First-principles data

Q: What does MACE-MPA-0 (machine-learned potential) give for Fe2Ni5 [R-3m] ((11-20)-plane biaxial strain: -0.75%)?
A: The volume per atom is 11.2 Å³/atom.

Task: estimate the PBEsol result for GaIn3Sb4 [P3m1].
Answer: volume per atom 33.1 Å³/atom

Task: estimate the PET-MAD-S 1.6 (machine-learned potential) result for Al4IrPt3 [R3] (+1% strain applied along the [0001] axis).
Answer: volume per atom 14.4 Å³/atom

Q: What does PBEsol give for alpha-CsI3Pb?
A: The volume per atom is 49.1 Å³/atom.
Experiment gives CsI3Pb (Pnma) a volume of 44.39 Å³/atom (293 K, diffraction).

Q: What does LDA give for CdSSeSn [P4/mmm] (under 1 GPa)?
A: The volume per atom is 22.2 Å³/atom.

Q: What does SevenNet-l3i5 (machine-learned potential) give for Ce2LuO6Y [P3m1]?
A: The volume per atom is 14.5 Å³/atom.

Task: estimate the MACE-MPA-0+D3(BJ) (machine-learned potential) result for ScCu2InO4 [P-3m1] (+2% uniaxial strain along [1-100]).
Answer: volume per atom 13.5 Å³/atom

Q: What does AM05 give for ScTe [P63/mmc]?
A: The volume per atom is 24.7 Å³/atom.
Experimentally, it has a volume of 24.71 Å³/atom (293 K, diffraction).

Task: estimate the PBE result for Sn [Pm-3m].
Answer: volume per atom 29.4 Å³/atom
As measured, Sn (I41/amd) has a volume of 27.06 Å³/atom (298 K, diffraction).

Q: What does PET-OMat-S (machine-learned potential) give for Ge2Si5Sn3 [R3m]?
A: The volume per atom is 25.3 Å³/atom.

Task: estimate the SevenNet-l3i5 (machine-learned potential) result for NaRhO2 [R-3m].
Answer: volume per atom 13.4 Å³/atom

Q: What does r2SCAN give for AgAu7 [Pmmm] (+1.5% strain applied along the [001] axis)?
A: The volume per atom is 17.5 Å³/atom.

Task: estimate the SevenNet-l3i5 (machine-learned potential) result for CHfN2V2 [P3m1].
Answer: volume per atom 9.9 Å³/atom

Task: estimate the CHGNet 0.3.0 (machine-learned potential) result for HfO9Sr3Ti2 [P4/mmm].
Answer: volume per atom 13.0 Å³/atom

Task: estimate the PET-OMat-S (machine-learned potential) result for Mn2Sb [P4/nmm] (remark: not the ground state).
Answer: volume per atom 16.8 Å³/atom
Experiment gives Mn2Sb (P4/nmm) a volume of 18.17 Å³/atom (diffraction).

Task: estimate the r2SCAN+rVV10 result for Fe [Fm-3m] (remark: doubtful).
Answer: volume per atom 9.9 Å³/atom
Measurements on Fe (Im-3m) find a volume of 11.64 Å³/atom (10 K, diffraction).